Task: estimate the PBE result for PbSi3CGe3 in Pmm2, No. 25.
Answer: density of states N(E) averaged over approximately E_F ± 0.2 eV 0.201 states/eV per atom

Task: estimate the LDA result for SiIn in Pm-3m, No. 221.
Answer: density of states N(E) averaged over approximately E_F ± 0.2 eV 0.509 states/eV per atom and mean carrier speed at the Fermi energy 13.16 10⁵ m/s

Q: What does LDA give for MoHf in P-6m2, No. 187 (with the lattice vectors of HfV)?
A: The density of states N(E) averaged over approximately E_F ± 0.2 eV is 1.277 states/eV per atom and the mean carrier speed at the Fermi energy is 3.355 10⁵ m/s.

Task: estimate the revPBE result for NiRu in P3m1, No. 156.
Answer: density of states N(E) averaged over approximately E_F ± 0.2 eV 1.370 states/eV per atom

Task: estimate the r2SCAN result for Sn8CuAu in C222, No. 21 (-1.2% (100) biaxial strain).
Answer: density of states N(E) averaged over approximately E_F ± 0.2 eV 0.397 states/eV per atom

Task: estimate the rev-vdW-DF2 result for MoTaSSe3 in P3m1, No. 156.
Answer: density of states N(E) averaged over approximately E_F ± 0.2 eV 0.437 states/eV per atom

Task: estimate the PBE result for Au3In2Sn in C2/m.
Answer: density of states N(E) averaged over approximately E_F ± 0.2 eV 0.291 states/eV per atom

Q: What does LDA give for rock-salt ScN in Fm-3m (+3.38% shear strain between [110] and [001])?
A: The density of states N(E) averaged over approximately E_F ± 0.2 eV is 0.035 states/eV per atom, the E(ε) − E(0) is 6.813 meV/atom and the σ_shear is 5.968 GPa.

Q: What does PBE give for NiAs-type nickel monosulfide (+1.2% (0001) biaxial strain)?
A: The density of states N(E) averaged over approximately E_F ± 0.2 eV is 0.683 states/eV per atom, the mean carrier speed at the Fermi energy is 3.489 10⁵ m/s, the E(ε) − E(0) is 2.647 meV/atom and the mean in-plane stress (negative in compression) is 2.689 GPa.

Task: estimate the PBE result for WVCN in Pmm2 (at 4 GPa).
Answer: density of states N(E) averaged over approximately E_F ± 0.2 eV 0.132 states/eV per atom

Task: estimate the optB86b-vdW result for GeSi3C3Sn in P3m1 (at 6 GPa).
Answer: density of states N(E) averaged over approximately E_F ± 0.2 eV 0.229 states/eV per atom

Q: What does PBEsol give for InAlPBi in R3m, No. 160 (-1.5% (0001) biaxial strain) (remark: doubtful)?
A: The density of states N(E) averaged over approximately E_F ± 0.2 eV is 0.033 states/eV per atom.

Q: What does PBE give for elemental silicon in Pm-3m, No. 221?
A: The density of states N(E) averaged over approximately E_F ± 0.2 eV is 0.432 states/eV per atom and the mean carrier speed at the Fermi energy is 13.08 10⁵ m/s.

Q: What does PBE give for MoVSi4 in Cmmm, No. 65?
A: The density of states N(E) averaged over approximately E_F ± 0.2 eV is 0.358 states/eV per atom.

Task: estimate the r2SCAN result for Ru2TaTi in Fm-3m, No. 225 (at p = 6 GPa) (remark: doubtful).
Answer: density of states N(E) averaged over approximately E_F ± 0.2 eV 0.728 states/eV per atom

Task: estimate the PBE result for Sn2Cu3Au3 in P-6m2, No. 187 (+2% (0001) biaxial strain).
Answer: density of states N(E) averaged over approximately E_F ± 0.2 eV 0.288 states/eV per atom and mean in-plane stress (negative in compression) 1.246 GPa

Experimentally, Ni (Fm-3m) has an ordered moment of 0.62 μB (for Ni, neutron scattering).
Q: What does PBEsol give for body-centered cubic nickel?
A: The density of states N(E) averaged over approximately E_F ± 0.2 eV is 1.667 states/eV per atom, the mean carrier speed at the Fermi energy is 2.652 10⁵ m/s, the spin polarisation near the Fermi level is -63.14 % and the largest on-site spin moment is 0.552 μB.

Task: estimate the PW91 result for ReWV2Zr2 in C2/m, No. 12.
Answer: density of states N(E) averaged over approximately E_F ± 0.2 eV 0.810 states/eV per atom

Q: What does LDA (VWN) give for Co6MoNb in P-6m2, No. 187 (uniaxial [0001] strain of -0.75%)?
A: The density of states N(E) averaged over approximately E_F ± 0.2 eV is 1.049 states/eV per atom and the largest on-site spin moment is 0.000 μB.

Task: estimate the LDA result for an atomically thin sheet of ReWS4 (in-plane strain: +2%, biaxial).
Answer: density of states N(E) averaged over approximately E_F ± 0.2 eV 0.541 states/eV per atom

Task: estimate the PBE result for PdPtSi in P6_3/mmc, No. 194.
Answer: density of states N(E) averaged over approximately E_F ± 0.2 eV 0.553 states/eV per atom

Q: What does PBEsol give for NbZrSr2O6 in P4/mmm, No. 123?
A: The density of states N(E) averaged over approximately E_F ± 0.2 eV is 0.199 states/eV per atom.

Q: What does PBE give for PtIr3 in Pm-3m, No. 221?
A: The density of states N(E) averaged over approximately E_F ± 0.2 eV is 1.333 states/eV per atom, the modulus of rigidity (Hill average) is 157.1 GPa, the modulus of elasticity (Hill average) is 403.9 GPa, the C11 is 468.0 GPa, the C12 is 236.4 GPa and the C44 is 192.7 GPa.

Q: What does PBE give for Sn3AlBa4 in Pmm2, No. 25 (+1.2% (001) biaxial strain)?
A: The density of states N(E) averaged over approximately E_F ± 0.2 eV is 0.559 states/eV per atom, the E(ε) − E(0) is 1.714 meV/atom and the mean in-plane stress (negative in compression) is 0.644 GPa.